DFT results

Compound & Space group & Case & Method & Remark & Result & experimental value \\
\hline
Ru$_4$YLaSb$_4$ & No. 12 & - & MACE-MPA-0 (machine-learned potential) & without LO-TO splitting & maximum zone-center phonon frequency (no LO-TO splitting) 232 1/cm & - \\
TaYBr$_7$Cl & No. 1 & -1.2% isotropic strain within the (100) plane & PBE+D3(BJ) & - & average volume per atom 32.0 Å^3/atom & - \\
Ti & No. 225 & - & revTPSS & - & N(E) within ~0.2 eV of E$_F$ 1.623 states/eV per atom; mean Fermi velocity ⟨v$_F$⟩ 3.506 10⁵ m/s; shear modulus (VRH average) 42.32 GPa; aggregate Young's modulus Y (VRH) 113.3 GPa; elastic tensor component C$_{11}$ 145.4 GPa; elastic tensor component C$_{12}$ 102.5 GPa & Ti (P63/mmc): Young's modulus 110 GPa (annealed); Ti (α, P63/mmc): shear modulus 45.6 GPa \\
GeSi5 & Imm2 & - & DFT (PBEsol) & - & average volume per atom 20.4 Å^3/atom & - \\
CoSc$_3$C$_4$ & No. 71 & ε_[100] = -2%, uniaxial & DFT-LDA & - & average volume per atom 10.4 Å^3/atom & unstrained CoSc3C4 (Immm): volume 11.11 Å³/atom (293 K, diffraction) \\
fcc Au & - & under 5 GPa pressure & RPBE & - & N(E) within ~0.2 eV of E$_F$ 0.281 states/eV per atom; mean Fermi velocity ⟨v$_F$⟩ 13.77 10⁵ m/s & - \\
Ga$_3$InAs$_2$Sb$_2$ & No. 156 & +0.8% isotropic strain within the (0001) plane & PET-MAD-S 1.6 (machine-learned potential) & - & energy difference ΔE with respect to the unstrained lattice 1.200 meV/atom; average in-plane normal stress (+ tensile, − compressive) 0.872 GPa & - \\
cubic HfO$_2$ & No. 225 & under 9 GPa pressure & WC & - & harmonic mean of the directional hole effective masses 0.716 m0 & - \\